DFT results

## bcc Nb
WC results
density of electronic states g(E) within roughly 0.4 eV on either side of the Fermi level: 1.399 states/eV per atom

## CaCO (I4mm)
DFT (PBE) results
density of electronic states g(E) within roughly 0.2 eV on either side of the Fermi level: 0.465 states/eV per atom
mean Fermi speed: 4.567 10⁵ m/s

## Sn2ZnMg3Si2O12 (No. 146)
DFT (PBEsol) results
calculated density: 5.139 g/cm³
mean distance to the closest neighbouring atom: 1.882 Å
lattice parameter along the a axis: 5.056 Å
c lattice constant: 27.32 Å
average distance between Zn and its 3 nearest neighbours: 1.988 Å
average distance between Mg and its 3 nearest neighbours: 2.044 Å

## tetragonal SrTiO3 (I4/mcm), (100) surface, 8.2 Å film
DFT-LDA results
VBM depth below vacuum: 6.54 eV
measured: SrTiO3 (cubic perovskite, Pm-3m): ionisation energy 7.5 eV ((001) face, photoelectron spectroscopy)

## Mo4S3Se2Te3 (Cm), neutral Mo vacancy (next to 1 S, 2 Se and 3 Te), 24-atom cell, from the pure elements
DFT-LDA results
E_f: 3.60 eV

## ordered Ge0.5Si0.5O2(100) surface (No. 113), 8.5 Å thick
PW91 results
remark: doubtful: it includes the strain energy of another functional's geometry
surface energy γ: 0.84 J/m²

## Sn2SSe (P21/m), sheet, 1 layer
PBE+rVV10L results
formation enthalpy: -0.44 eV per atom

## YInAl2O6 (R32)
DFT (PBEsol) results
mh* (harmonic average over directions): 0.743 m₀
frequency of the highest optical mode at Γ in the computed cell: 741.9 1/cm

## LiNa3C2O6 (No. 8)
DFT (PBEsol) results
remark: doubtful: the cell and its end members may not have kept one structure
Na2CO3–Li2CO3 mixing energy (C2/m endmembers as reference): 24.80 meV atom⁻¹

## Ru2NbTi(110) surface (No. 225), 8.7 Å thick
optB88-vdW results
remark: doubtful
density of electronic states g(E) within roughly 0.2 eV on either side of the Fermi level: 0.668 states/eV per atom

## TiCo(110) surface (No. 221), 12.5 Å thick
DFT-LDA results
remark: doubtful
work function: 4.22 eV

## K2ReI4Cl2 (I4/mmm)
AM05 results
net magnetic moment μ: 0.33 μ_B/atom